First-principles data

Calculations on tetragonal HfO2 with GW (G0W0@PBE) yield a theoretical Eg (direct) of 6.277 eV. As measured, HfO2 (monoclinic, P21/c) has a smallest direct gap of 5.61 eV (powder, 300 K, diffuse reflectance).
With MACE-MPA-0 (machine-learned potential), we obtain for rhombohedral ScAlGa2O6 (space group R3) a heat of formation of -2.7 eV per atom.
Calculations on cubic perovskite SrVO3 (ferromagnetic) with r2SCAN (remark: doubtful) yield a heat of formation of -3.1 eV per atom.
Calculations on orthorhombic ZrHfSi2 (space group Pmmn) (with the lattice vectors of ZrTiSi2) with PBE yield a theoretical band gap of 0.0 eV.
Calculations on rhombohedral Sc2RuFeO6 (space group R3) with PBE yield an average volume per atom of 11 Å³/atom.
With SevenNet-l3i5 (machine-learned potential), we obtain for cubic ScCoTe (space group P-43m) a maximum phonon frequency at Γ (simulation cell) of 278.5 1/cm and an energy difference ΔE with respect to the F-43m ordered configuration of 484.7 meV/atom.
Calculations on hexagonal SrLiSn (space group P6_3/mmc) with PBEsol yield an average volume per atom of 27 Å³/atom.
With r2SCAN0, we obtain for monoclinic MgZn4O5 (space group C2/m) (biaxial ε∥ = -0.5%, (001) plane) a theoretical Eg (direct) of 4.811 eV. Measurements on Zn0.8Mg0.2O (alloy, Fm-3m) find a smallest direct gap of 4.73 eV (film, abstract says band gap).
Calculations on Ni2H (space group R-3m) (-1% uniaxial strain along [0001]) with LDA yield a density of states N(E) averaged over approximately EF ± 0.2 eV of 1.174 states/eV per atom, a mean Fermi velocity ⟨vF⟩ of 2.128 10⁵ m/s, a spin polarization P close to the Fermi level of -42.94 % and a maximum local spin moment of 0.184 μB.
With PET-MAD-S 1.6 (machine-learned potential), we obtain for tetragonal Cd4SeTe3 (space group I-42m) an average volume per atom of 34 Å³/atom.
With PBE0@PBE, we obtain for monoclinic SnZnO2 (space group P2_1/m) a theoretical band gap of 2.4 eV.
With PBE, we obtain for rhombohedral Si5C3Ge2 (space group R3m) (biaxial ε∥ = +2%, (0001) plane) an average volume per atom of 14 Å³/atom.